Simulation summary

TiPtIr2Si4 (Pm) (at 10 GPa) was studied in DFT-LDA, where its lattice constant a equals 5.334 Å, its b-axis length equals 3.471 Å, its c-axis lattice parameter equals 6.022 Å, its ρ$_{calc}$ equals 11.02 g cm⁻³, its average nearest-neighbour interatomic distance equals 2.391 Å and its average Ir-site bond length (12 nearest neighbors) equals 2.751 Å.

CdAs2 (I4122) was studied in DFT (PBEsol), where its lattice constant a equals 7.941 Å, its c-axis lattice parameter equals 4.664 Å, its ρ$_{calc}$ equals 5.923 g cm⁻³, its average nearest-neighbour interatomic distance equals 2.530 Å, its smallest first-neighbour distance of cadmium equals 2.685 Å and its maximum distance from Cd to its first-shell neighbors equals 2.685 Å. As measured, it has a = 7.954, c = 4.678 Å and a density of 5.88 g/cm³ (tetragonal).

SrMnCu$_8$Ga$_4$ (No. 140) was studied in DFT (PBE), where its lattice constant a equals 8.384 Å and its c-axis lattice parameter equals 12.12 Å.

Within r2SCAN meta-GGA, LaYTi$_2$O$_6$ (No. 123) (at 1.5 GPa) is found to have a lattice constant a of 3.891 Å, a c-axis lattice parameter of 7.773 Å, a ρ$_{calc}$ of 5.920 g cm⁻³, an average nearest-neighbour interatomic distance of 2.095 Å and an average Ti-site bond length (6 nearest neighbors) of 1.945 Å.